Formula & Symmetry & System & Method & Remark & Computed band gap [eV] & observed \\
\hline
CdB$_{21}$N$_{21}$ & No. 174 & - & hybrid DFT (HSE06) & - & 4.14 & - \\
Sr$_3$WN$_4$ & No. 114 & - & hybrid DFT (HSE06) & - & 3.22 & - \\
TlLaMo$_2$O$_8$ & No. 126 & - & hybrid DFT (HSE06) & - & 4.68 & - \\
NaNbO3 & R3c & - & hybrid DFT (HSE06) & - & 4.28 & NaNbO3 (Pbcm): band gap 3.4 eV (approximate typical value) \\
K$_2$LiVO$_4$ & No. 12 & - & hybrid DFT (HSE06) & - & 5.65 & - \\
PbPtSe$_2$ & No. 164 & - & hybrid DFT (HSE06) & - & 0.00 & - \\
Th$_3$OsRhSb$_3$ & No. 156 & - & hybrid DFT (HSE06) & - & 0.26 & - \\
ThPd$_2$Tl & No. 225 & - & DFT (r2SCAN) & - & 0.00 & - \\
CsGaTe$_2$ & No. 119 & - & hybrid DFT (HSE06) & - & 1.23 & - \\
TiGaPo & No. 129 & - & r2SCAN+rVV10 & - & 0.00 & - \\
AgCu2PSe3S & Pmn21 & - & hybrid DFT (HSE06) & - & 1.50 & - \\
Ho2CrO6 & C2/c & - & hybrid DFT (HSE06) & 4f levels left out & 3.05 & - \\
RbCaRhH6 & R3m & start: r²SCAN & GW (G0W0@r2SCAN) & - & 5.39 & - \\
VO2F & Cc & - & hybrid DFT (HSE06) & - & 2.98 & - \\
ordered Na$_{0.5}$Li$_{0.5}$GaS$_2$ & No. 82 & - & hybrid DFT (HSE06) & - & 4.03 & - \\
chalcopyrite zinc tin arsenide & - & - & hybrid DFT (HSE06) & - & 0.67 & band gap 0.7 eV \\
Rb$_4$ZnO$_3$ & No. 2 & - & hybrid DFT (HSE06) & - & 3.02 & - \\
RbLa$_2$SbO$_2$ & No. 164 & - & hybrid DFT (HSE06) & - & 0.14 & - \\
HgBeS$_2$ & No. 122 & - & hybrid DFT (HSE06) & - & 2.49 & - \\
SrTiCl6 & P42/m & - & hybrid DFT (HSE06) & - & 3.41 & - \\
PtO2 & Pnma & - & GW (G0W0@r2SCAN) & - & 1.96 & PtO2 (P-3m1): band gap 1.3 eV (film, optical) \\
YIrC & No. 131 & - & r2SCAN+rVV10 & - & 0.00 & - \\
MgMnGe & P4/nmm & - & r2SCAN+rVV10 & - & 0.00 & - \\
TlScO$_2$ & No. 59 & - & DFT (r2SCAN) & - & 2.23 & - \\
BaAuSi & Immm & - & DFT (r2SCAN) & - & 0.00 & - \\
MgIn2S4 & Fd-3m & - & DFT (r2SCAN) & - & 2.21 & - \\
ordered In$_{0.5}$Al$_{0.5}$Cl$_3$ & No. 5 & - & hybrid DFT (HSE06) & - & 5.21 & - \\
LaCo$_2$B$_2$ & No. 139 & - & r2SCAN+rVV10 & - & 0.00 & band gap 0 eV (metallic, no gap) \\
Sr2PbB6S12 & Cc & - & DFT (r2SCAN) & - & 2.58 & - \\
YBO$_3$ (yttrium borate) & No. 167 & - & r2SCAN+rVV10 & - & 5.80 & - \\
BaH6Pt & R-3m & - & hybrid DFT (HSE06) & - & 3.93 & - \\
NaZnNb$_3$O$_9$ & No. 158 & - & hybrid DFT (HSE06) & - & 4.36 & - \\